In experiments on ZrH2 (I4/mmm), the bulk modulus is 125 GPa. DFT (PBE) gives epsilon-zirconium(II) hydride a bulk elastic modulus of 132 GPa.
LDA against the same mixture gives Mg₂Cu₂ZnSi in Cmcm (compare: mixture) an E(compound) − E(competing-phase mixture) in DFT-LDA of 6 meV per atom.
r²SCAN+rVV10 gives Teflon in Pnma a mass density of 2.72 g/cm³, an energy above the convex hull of competing phases of 191 meV per atom and an energy of cohesion of 4.67 eV atom⁻¹.
DFT (r2SCAN) gives CaYFe₃O₈ in P1 a volume per atom of 12 Å³/atom.
DFT (r2SCAN) predicts that Cs2BaEuCl6 in Fm-3m has a magnetic moment of 0.7 μB/atom.
Experimentally, GaSe (R3m) has a band gap of 2.0 eV. hybrid DFT (HSE06) predicts that gamma-GaSe in R3m has a calculated band gap of 1.6 eV.
PBE force theorem, mean field gives CrVO3 in R-3 (transition: Néel) a mean-field T_N from force-theorem exchange parameters of 260 K.
hybrid DFT (HSE06) predicts that CsInCl2F2 in P4/mmm has a calculated band gap of 5.0 eV.